Computed values

Within PBEsol, Fe3PtPd2Ni2 (Amm2) is found to have a mean atomic volume of 12.6 Å3/atom.

Experiment gives C2N2Se3 (Pnma) at ambient pressure a volume of 21.32 Å³/atom (125 K, diffraction). C2N2Se3 (Pnma) (at 3 GPa) was studied in PET-OMAD-S+D3(BJ) (machine-learned potential), where its mean atomic volume equals 16.9 Å3/atom.